According to r²SCAN-L, CsCdCl3 (P63/mmc) (on the lattice of FrCdCl3) has a calculated min. direct gap of 4.060 eV. When CsCdCl3 (hexagonal perovskite, P63/mmc) is measured, the optical gap is 5.13 eV (nanostructure, diffuse reflectance UV-vis). According to HSE06, Sc2HfCdC (P4/mmm) has a calculated VBM–CBM gap of 0.00 eV. According to LDA, stannite Cu$_{2}$HgGeS$_{4}$ (+3.38% shear strain between [001] and [110]) has a calculated VBM–CBM gap of 0.00 eV. When unstrained Cu2HgGeS4 (high-temperature orthorhombic, Pmn21) is measured, the band gap is 1.6 eV. At the GGA-PBEsol level, Nb$_{4}$ZnSnC$_{2}$ (P-6m2) shows a min. optical phonon freq. at Γ (imag. as negative) of 68.20 cm^-1, an ab-plane electron-phonon resistivity at 300 K of 32.65 micro-ohm cm, a phonon-limited resistivity along the c axis at 300 K of 54.23 micro-ohm cm, an electron-phonon coupling constant λ of 0.496 and a mean free path of electrons at 300 K of 4.204 nm.